DFT results

Calculations on CrPt<sub>5</sub>P (P4/mmm, tetragonal) (uud state) with r2SCAN yield a magnetic moment per atom of 0.16 μ_B/atom.
With PBEsol, we obtain for FeNi8Cu2 (C2/m) a magnetic moment per atom of 0.63 μ_B/atom.
With WC, we obtain for VPd6In (P4/mmm) (at 2.5 GPa) a magnetic moment per atom of 0.06 μ_B/atom.
Calculations on Mn<sub>3</sub>Co<sub>4</sub>Al (Cmmm, orthorhombic) (Cmmm atomic arrangement with 33% mixed pairs) with PBEsol yield a magnetic moment per atom of 1.50 μ_B/atom.
With PBEsol+U, we obtain for MgMn<sub>2</sub>NbO<sub>6</sub> (P1, triclinic) a magnetic moment per atom of 0.10 μ_B/atom.
With PBEsol, we obtain for vanadium dioxide (Pbcn, orthorhombic) a magnetic moment per atom of 0.33 μ_B/atom.
Calculations on TaW6Co (P4/mmm) with BLYP yield a magnetic moment per atom of 0.20 μ_B/atom.
Calculations on ZrVF<sub>6</sub> (I4/mmm, tetragonal) with PBEsol+U yield a magnetic moment per atom of 0.00 μ_B/atom.
Calculations on MnCoTiSi2 (I-4m2) with SOGGA yield a magnetic moment per atom of 0.52 μ_B/atom.
With HSE06, we obtain for Ni<sub>4</sub>In (Imma, orthorhombic) a magnetic moment per atom of 0.51 μ_B/atom.
With HISS, we obtain for CoZr<sub>4</sub>N<sub>5</sub> (I4/m, tetragonal) (ferromagnetic order) a magnetic moment per atom of 0.23 μ_B/atom.
With LDA, we obtain for Fe<sub>7</sub>Al (I4/mmm, tetragonal) (biaxially strained by +3.6% in the (001) plane, cell otherwise fixed) a magnetic moment per atom of 1.71 μ_B/atom.
Calculations on Mn<sub>2</sub>RuSn (F-43m, cubic) (parallel magnetic moments) with PBEsol yield a magnetic moment per atom of 1.64 μ_B/atom.
With HSE06, we obtain for MoNi<sub>3</sub> (R-3m, rhombohedral) a magnetic moment per atom of 0.53 μ_B/atom.
With MVS, we obtain for Gd<sub>2</sub>MoO<sub>2</sub> (I4/mmm, tetragonal) (keeping the Gd<sub>2</sub>BiO<sub>2</sub> lattice) a magnetic moment per atom of 3.62 μ_B/atom.
With MS-PBEl, we obtain for neptunium monophosphide (Fm-3m, cubic) a magnetic moment per atom of 1.87 μ_B/atom.
Calculations on Sr<sub>3</sub>Cr<sub>2</sub>O<sub>8</sub> (R-3m, rhombohedral) (uniaxial strain ε = -0.75% along [0001]) with PBEsol yield a magnetic moment per atom of 0.15 μ_B/atom. Measurements on unstrained Sr3Cr2O8 (monoclinic, orbitally ordered, C2/c) find a saturation moment per atom of 0.1515 μB (single crystal, in a saturating field, 1.5 K, pulsed high-field magnetisation).
Calculations on AcRuCoO<sub>6</sub> (P312, trigonal) (-3% (10-10) biaxial strain) with PBEsol yield a magnetic moment per atom of 0.20 μ_B/atom.
With r2SCAN, we obtain for Sc<sub>3</sub>RuCo<sub>2</sub>Ga<sub>3</sub> (P-62m, hexagonal) (remark: doubtful) a magnetic moment per atom of 0.16 μ_B/atom.
With r2SCAN, we obtain for TaFe (Pm-3m) (spins parallel) a magnetic moment per atom of 0.47 μ_B/atom.
With r2SCAN, we obtain for RbSmO<sub>2</sub> (R-3m, rhombohedral) (uniaxial strain ε = -0.75% along [0001]) a magnetic moment per atom of 1.25 μ_B/atom.
Calculations on Fe<sub>2</sub>Co<sub>5</sub>Ni (I4/mmm, tetragonal) with PBEsol yield a magnetic moment per atom of 1.68 μ_B/atom.
With PBEsol, we obtain for NiIn<sub>2</sub>SnO<sub>6</sub> (R3, rhombohedral) a magnetic moment per atom of 0.20 μ_B/atom.
Calculations on CrNi<sub>6</sub>Sb (P4/mmm, tetragonal) (uniaxial strain ε = -1.6% along [110]) with PBEsol yield a magnetic moment per atom of 0.29 μ_B/atom.